DFT results

formula & symmetry & system & expt. & functional & remark & result \\
\hline
Pb2BrI3 & P3m1 & neutral Br vacancy, 24-atom cell & - & HSE06@PBE & - & calculated maximum gap around the Fermi energy 1.806 eV; calculated energy of the lowest unoccupied state relative to the highest occupied state 0.599 eV; net spin magnetic moment per cell 1 μ_B; highest spin magnetic moment among all atomic sites 0.075 μ_B \\
zinc-blende SiSn & - & neutral vacant Sn site, 32 atoms per supercell & - & DFT-HSE06 & - & calculated maximum gap around the Fermi energy 0.241 eV; calculated energy of the lowest unoccupied state relative to the highest occupied state 0.000 eV \\
alpha-LiH$_{2}$N & - & neutral vacant Li site (4-fold site), 32 atoms per supercell & - & DFT-HSE06 & - & calculated maximum gap around the Fermi energy 3.953 eV; calculated energy of the lowest unoccupied state relative to the highest occupied state 0.000 eV; net spin magnetic moment per cell 1 μ_B; highest spin magnetic moment among all atomic sites 0.177 μ_B \\
orthorhombic In$_{2}$Ga$_{2}$P$_{3}$As & Cmm2 & S replacing As, on 1 of 4 sublattice sites & - & PBE+D3(BJ) & - & calculated maximum gap around the Fermi energy 0.513 eV; calculated energy of the lowest unoccupied state relative to the highest occupied state 0.000 eV \\
monoclinic In$_{2}$Al$_{3}$As$_{5}$ & Cm & - & - & revTPSS & - & calculated maximum gap around the Fermi energy 0.972 eV; calculated energy of the lowest unoccupied state relative to the highest occupied state 0.972 eV \\
beta-Si3N4 & P63/m & S substituting for N (site 1 of 2), 1 in 24 & undoped Si3N4 (amorphous): band gap 5.0 eV (298 K) & GFN1-xTB (tight binding) & - & calculated maximum gap around the Fermi energy 3.493 eV; calculated energy of the lowest unoccupied state relative to the highest occupied state 0.000 eV \\
WMoSe3Te & P3m1 & - & - & HSEsol & - & calculated maximum gap around the Fermi energy 1.096 eV; calculated energy of the lowest unoccupied state relative to the highest occupied state 1.096 eV \\
AlB2N3 & I-4m2 & - & - & HSEsol & - & calculated maximum gap around the Fermi energy 4.407 eV; calculated energy of the lowest unoccupied state relative to the highest occupied state 4.407 eV \\
tetragonal CuAlSiSe$_{4}$ & I$\bar{4}$ & - & - & DFT-PBEsol & - & calculated maximum gap around the Fermi energy 1.784 eV; calculated energy of the lowest unoccupied state relative to the highest occupied state 1.784 eV \\
InGaSSe & P3m1 & - & - & PBE0 & - & calculated maximum gap around the Fermi energy 1.998 eV; calculated energy of the lowest unoccupied state relative to the highest occupied state 1.998 eV \\
orthorhombic InGaPAs & C222 & biaxially strained by -2.4% in the ordered crystal's own (110) plane & - & DFT-PBE & - & calculated maximum gap around the Fermi energy 0.266 eV; calculated energy of the lowest unoccupied state relative to the highest occupied state 0.266 eV \\
orthorhombic SiGe & Imm2 & neutral Ge on the Si site (site 5 of 5), 30 atoms per supercell & Si0.5Ge0.5 (alloy, amorphous): optical gap 1.45 eV (film, hydrogenated a-Si,Ge:H, about 50 at.% Ge, glow discharge, Tauc plot) & HSE03 & - & calculated maximum gap around the Fermi energy 0.767 eV; calculated energy of the lowest unoccupied state relative to the highest occupied state 0.767 eV \\
monoclinic Ge$_{3}$Si$_{7}$ & Cm & Sb replacing Ge (site 1 of 3), on 1 of 9 sublattice sites & Si0.70Ge0.30 (alloy, amorphous): optical gap 1.5 eV (film, hydrogenated (a-Si1-xGex:H)) & DFT-PBE & doubtful: the k-points may have missed a band edge, or a crossing of bands & calculated maximum gap around the Fermi energy 0.621 eV; calculated energy of the lowest unoccupied state relative to the highest occupied state 0.000 eV \\
hexagonal SiC & P6$_{3}$mc & B replacing C (site 1 of 2), 6.25% B doping, +4.5% biaxial strain in the (0001) plane & undoped SiC (4H, P63mc): band gap 3.3 eV & GFN1-xTB (tight binding) & - & calculated maximum gap around the Fermi energy 1.902 eV; calculated energy of the lowest unoccupied state relative to the highest occupied state 0.000 eV \\
InAl3N4 & P3m1 & Si substituting for Al (site 1 of 3), 1 in 12 & - & DFT-HSE06 & - & calculated maximum gap around the Fermi energy 1.865 eV; calculated energy of the lowest unoccupied state relative to the highest occupied state 0.000 eV \\
monoclinic In$_{3}$Al$_{2}$P$_{5}$ & Cm & - & In3Al2P5 (alloy, P63mc): band gap 2.23 eV (nanostructure, 300 K, photoluminescence) & DFT-PBE & - & calculated maximum gap around the Fermi energy 1.081 eV; calculated energy of the lowest unoccupied state relative to the highest occupied state 1.081 eV \\
monoclinic MgPb$_{3}$I$_{8}$ & P2/m & neutral interstitial H, 24 atoms per supercell & - & PBE+rVV10L & - & calculated maximum gap around the Fermi energy 1.304 eV; calculated energy of the lowest unoccupied state relative to the highest occupied state 0.614 eV \\
cubic Cu$_{4}$IBr$_{3}$ & P$\bar{4}$3m & neutral vacant Br site, 32 atoms per supercell & - & GFN1-xTB (tight binding) & - & calculated maximum gap around the Fermi energy 2.640 eV; calculated energy of the lowest unoccupied state relative to the highest occupied state 0.000 eV \\
trigonal In$_{2}$GaPAs$_{2}$ & P3m1 & neutral As on the P site, 24 atoms per supercell & - & HSE06+D3(BJ) & - & calculated maximum gap around the Fermi energy 0.538 eV; calculated energy of the lowest unoccupied state relative to the highest occupied state 0.538 eV \\
Ba2CaWO6 & I4/m & neutral Ca vacancy, 40-atom cell & undoped Ba2CaWO6 (I4/m): optical gap 3.6 eV (at room temperature, from the onset of optical absorption) & DFT-r2SCAN & - & calculated maximum gap around the Fermi energy 3.404 eV; calculated energy of the lowest unoccupied state relative to the highest occupied state 0.000 eV \\
hexagonal Ga$_{2}$SeS & P$\bar{6}$m2 & Zn replacing Ga (next to 1 Ga and 3 Se), on 1 of 16 sublattice sites & - & HSE03 & - & calculated maximum gap around the Fermi energy 1.167 eV; calculated energy of the lowest unoccupied state relative to the highest occupied state 0.000 eV \\
rhombohedral Y$_{2}$Sc$_{2}$InN$_{5}$ & R$\bar{3}$m & Se replacing N (next to 6 Sc), x_Se = 20% & - & DFT (LDA) & - & calculated maximum gap around the Fermi energy 0.221 eV; calculated energy of the lowest unoccupied state relative to the highest occupied state 0.000 eV \\
Ga2PAs & P3m1 & S substituting for P, 11.1% S & undoped Ga2PAs (alloy, F-43m): band gap 2.0 eV (300 K) & DFT (LDA) & - & calculated maximum gap around the Fermi energy 0.572 eV; calculated energy of the lowest unoccupied state relative to the highest occupied state 0.000 eV \\
rhombohedral In$_{2}$ScGaO$_{6}$ & R3 & neutral vacant Sc site, 40 atoms per supercell & - & DFT-HSE06 & - & calculated maximum gap around the Fermi energy 2.289 eV; calculated energy of the lowest unoccupied state relative to the highest occupied state 0.919 eV; net spin magnetic moment per cell 3 μ_B; highest spin magnetic moment among all atomic sites 0.614 μ_B \\
calcite (CaCO$_{3}$) & - & F replacing O, on 1 of 24 sublattice sites & - & HSE06@PBE & - & calculated maximum gap around the Fermi energy 5.033 eV; calculated energy of the lowest unoccupied state relative to the highest occupied state 1.922 eV; net spin magnetic moment per cell 1 μ_B; highest spin magnetic moment among all atomic sites 0.269 μ_B \\
Sn3Si3N8 & Pm & Al substituting for Si (site 2 of 3), 1 in 6 & - & DFT-r2SCAN & - & calculated maximum gap around the Fermi energy 1.845 eV; calculated energy of the lowest unoccupied state relative to the highest occupied state 0.000 eV \\
tetragonal LiBeAs & P4/nmm & - & - & DFT-HSE06 & - & calculated maximum gap around the Fermi energy 1.645 eV; calculated energy of the lowest unoccupied state relative to the highest occupied state 1.645 eV \\
rhombohedral ScZnInO$_{4}$ & R3m & - & - & DFT-HSE06 & - & calculated maximum gap around the Fermi energy 3.425 eV; calculated energy of the lowest unoccupied state relative to the highest occupied state 3.425 eV \\
P2-type NaCoO$_{2}$ & - & Zn replacing Co, on 1 of 8 sublattice sites & - & AM05 & - & calculated maximum gap around the Fermi energy 0.479 eV; calculated energy of the lowest unoccupied state relative to the highest occupied state 0.000 eV \\
GaAl2PAs2 & P3m1 & neutral Cu interstitial, 24-atom cell & - & DFT-r2SCAN & - & calculated maximum gap around the Fermi energy 1.155 eV; calculated energy of the lowest unoccupied state relative to the highest occupied state 0.000 eV \\
Al3SbP2 & Cc & neutral Sb vacancy, 36-atom cell & - & HSEsol & - & calculated maximum gap around the Fermi energy 1.251 eV; calculated energy of the lowest unoccupied state relative to the highest occupied state 0.000 eV \\
hexagonal LiO & P$\bar{6}$2m & neutral vacant O site (site 1 of 2), 36 atoms per supercell & undoped LiO (P63/mmc): optical gap 3.0 eV (powder, 295 K, UV/Vis diffuse reflectance) & r2SCAN0 & - & calculated maximum gap around the Fermi energy 5.776 eV; calculated energy of the lowest unoccupied state relative to the highest occupied state 5.776 eV \\